Computed values

Formula	Symmetry	System	observed	Functional	Remark	ω_max(Γ) [cm^-1]
CuF3 (copper trifluoride)	R-3c	+1.2% biaxial strain parallel to (10-10)	-	PET-OMAD-S+D3(BJ) (machine-learned potential)	without LO-TO splitting	559
ordered AlP0.2Sb0.8	I-4	-	-	PBEsol	without LO-TO splitting	391
Ba2La4SO7	R3m	+4.5% biaxial strain in the (0001) plane, other dimensions held	-	HSE06	without LO-TO splitting	440
cubic BaFeO3	Pm-3m	under 1.5 GPa pressure	-	PET-OMat-S (machine-learned potential)	without LO-TO splitting	434
Zr3RhGa3Ge2	P-62m	-	-	PET-MAD-S 1.6 (machine-learned potential)	without LO-TO splitting	257
K2SrSnTe4	I-42m	-	-	HSE06	without LO-TO splitting	184
LiRuCl6	R-3	-	-	SevenNet-l3i5 (machine-learned potential)	not the ground state; without LO-TO splitting	314
RbKNaAs	P63mc	-	-	r2SCAN	without LO-TO splitting	156
Sc4ZrRh	P4/mmm	-	-	PBEsol	without LO-TO splitting	248
Al3B3As4Sb2	P3m1	-	-	PBEsol	without LO-TO splitting	609
KAlGeO4	I-4	-	-	HSE06	without LO-TO splitting	951
Al2Cu2S2TeSe	Cm	in the Sc2Cu2S2TeSe lattice	-	PBEsol	without LO-TO splitting	371
LuAt3	Cmcm	-	-	r2SCAN+D3(BJ)	without LO-TO splitting	133
TiO2	Pmmn	-	TiO2 (rutile, P42/mnm): highest zone-centre phonon = 826 cm⁻¹ (Raman)	PBEsol	without LO-TO splitting	697
Zn2Ga2O5	R3m	-	-	PBEsol	without LO-TO splitting	669
NbRuIrCo	Pmmm	-1.6% biaxial strain parallel to (001)	-	MACE-MPA-0 (machine-learned potential)	without LO-TO splitting	210